First-principles data

[PBE] Nb₂O₅ (No. 55): atomic volume = 18 Å^3/atom; vs experimental value: Nb2O5 (C2/c): volume 11.91 Å³/atom (diffraction)
[PBEsol] ordered Mg₀.₂₅Zn₀.₇₅O (No. 8), -1.2% (100) biaxial strain: lattice parameter a = 11.87 Å, cell length b = 3.211 Å, c-axis length = 5.534 Å, ρ = 5.062 g/cc, average nearest-neighbor distance ⟨d_NN⟩ = 1.958 Å, shortest Zn–neighbor distance in the first coordination shell = 1.954 Å
[PBEsol] ZrN (No. 216): mean density of states in a window of roughly ±0.2 eV centred on E_F = 0.347 states/eV per atom, ⟨v_F⟩ = 6.692 10⁵ m/s
[r2SCAN] ordered Cd₀.₇₅Hg₀.₂₅S (No. 156), uniaxial strain ε = +1% along [112̄0]: electron band mass = 0.11 m_0
[r2SCAN] Cs₂MnTe₂ (No. 72), uniaxial strain ε = -4.5% along [010]: magnetization M = 1.0 μB/atom
[RPBE] La₂Mn₂N₃Cl₃ (No. 187), constrained to the In₂Mn₂N₃Cl₃ lattice: magnetization M = 0.7 μB/atom
[PBEsol] HfFe6Ge6-type LuMn₆Sn₆, antiferromagnetic order between adjacent (0001) planes: mean density of states in a window of roughly ±0.4 eV centred on E_F = 0.718 states/eV per atom, maximum atom-resolved spin moment = 2.495 μ_B; vs experimental value: LuMn6Sn6 (P6/mmm): ordered moment 2.15 μB (for Mn, 2 K, neutron diffraction)
[Stillinger-Weber (force field)] ordered ZnS₀.₅Se₀.₅ (No. 186) (remark: without LO-TO splitting): highest optical phonon frequency at Γ = 446 cm-1
[PBE] Sn₃As₄ (No. 215): single-crystal elastic constant C44 = 25.59 GPa, Poisson's ratio (Voigt–Reuss–Hill average) = 0.258, polycrystalline P-wave velocity = 3.399 km/s, polycrystalline transverse sound velocity = 1.940 km/s, Debye temperature (elastic) = 209.3 K
[PBE] L12 Pt₃Zn (No. 221): ⟨v_F⟩ = 4.541 10⁵ m/s
[optB88-vdW] ordered WSe₁.₇₅Te₀.₂₅ (No. 156), +1% (0001) biaxial strain: calculated bandgap energy = 0.6 eV
[PBEsol] RhCo₁₁ (No. 25), +4.5% (100) biaxial strain: mean density of states in a window of roughly ±0.4 eV centred on E_F = 1.123 states/eV per atom, DOS spin polarization near E_F = -53.51 %, maximum atom-resolved spin moment = 1.709 μ_B, energy relative to the unstrained structure = 54.71 meV per atom, mean in-plane normal stress in the tension-positive convention = 17.32 GPa
[r2SCAN] CuGaS₂ (No. 166), (0001)-plane biaxial strain: +3%, cell clamped out of plane: average nearest-neighbor distance ⟨d_NN⟩ = 2.543 Å, shortest Ga–neighbor distance in the first coordination shell = 2.537 Å, longest Ga–neighbour distance in the first coordination sphere = 2.537 Å
[r2SCAN+D3(BJ)] AlB₃N₄ (No. 44): longest B–neighbour distance in the first coordination sphere = 1.509 Å
[EAM (force field)] PtAgCu2 (P2/m), -1% biaxial strain in the (001) plane: energy relative to the unstrained structure = 2.169 meV per atom, mean in-plane normal stress in the tension-positive convention = -2.602 GPa
[r2SCAN] TiTaRu₂ (No. 123), -1% (001) biaxial strain: atomic volume = 15 Å^3/atom
[PBE] SnGaSbTe₄, sheet: average nearest-neighbor distance ⟨d_NN⟩ = 2.989 Å, thickness t measured between outermost atomic centres = 10.75 Å, lattice parameter a = 4.272 Å, average distance from the Ga site to its 6 nearest neighbors = 2.952 Å
[PBE] CaGaAl₂As (No. 156), uniaxial strain ε = -3% along [0001]: average lateral strain = 0.720 %
[PBEsol] VSn₂ (No. 70), uniaxial strain ε = +1.6% along [010]: lattice parameter a = 5.417 Å, cell length b = 9.504 Å, c-axis length = 18.44 Å, ρ = 8.069 g/cc, average nearest-neighbor distance ⟨d_NN⟩ = 2.772 Å, shortest Sn–neighbor distance in the first coordination shell = 2.758 Å; vs experimental value: VSn2 (Fddd): a = 5.485, b = 9.488, c = 18.667 Å (diffraction, on the paper's own axes)
[GW (G0W0@PBE)] La₂YScO₆ (No. 38), 15 GPa: calculated bandgap energy = 5.0 eV
[MACE-MPA-0 (machine-learned potential)] ordered ScIn₀.₅Ga₀.₅O₃ (No. 146), +1% (0001) biaxial strain: atomic volume = 12 Å^3/atom
[PET-OMat-S+D3(BJ) (machine-learned potential)] orthorhombic SiSe₂ (No. 72), -1.5% (100) biaxial strain: atomic volume = 26 Å^3/atom; vs experimental value: unstrained SiSe2 (Ibam): volume 28.25 Å³/atom (diffraction)
[PBE] CuZnO₂ (No. 115): mean density of states in a window of roughly ±0.2 eV centred on E_F = 0.623 states/eV per atom, ⟨v_F⟩ = 1.919 10⁵ m/s, DOS spin polarization near E_F = -47.19 %, maximum atom-resolved spin moment = 0.519 μ_B
[PBEsol] TaRuN2 (P63/mmc): mean density of states in a window of roughly ±0.2 eV centred on E_F = 0.728 states/eV per atom
[rev-vdW-DF2] PbCuO₂ (No. 129), +1.6% (001) biaxial strain: atomic volume = 16 Å^3/atom
[r2SCAN] YSc₂AlN₄ (No. 10), uniaxial strain ε = -4.5% along [010]: calculated bandgap energy = 0.5 eV
[MACE-MPA-0 (machine-learned potential)] InAlO₃ (No. 155): atomic volume = 11 Å^3/atom
[LDA] ordered Si₀.₁₂₅Ge₀.₈₇₅ (No. 25): ρ = 5.084 g/cc, average nearest-neighbor distance ⟨d_NN⟩ = 2.407 Å, lattice parameter a = 3.954 Å, cell length b = 12.96 Å, c-axis length = 6.839 Å, average distance from the Si site to its 4 nearest neighbors = 2.393 Å
[r2SCAN] vacancy-ordered double perovskite Rb₂HfCl₆ (No. 225): atomic volume = 29 Å^3/atom
[PBE] RuCoNiSi₆ (No. 44): mean density of states in a window of roughly ±0.2 eV centred on E_F = 0.355 states/eV per atom
[GFN1-xTB (tight binding)] ordered Ga₀.₇₅Al₀.₂₅N (No. 8), uniaxial strain ε = +1.2% along [001]: atomic volume = 13 Å^3/atom
[PBEsol] ordered Cs₀.₅Rb₀.₅SnCl₃ (No. 123), 3 GPa: volumetric change = -9.029 %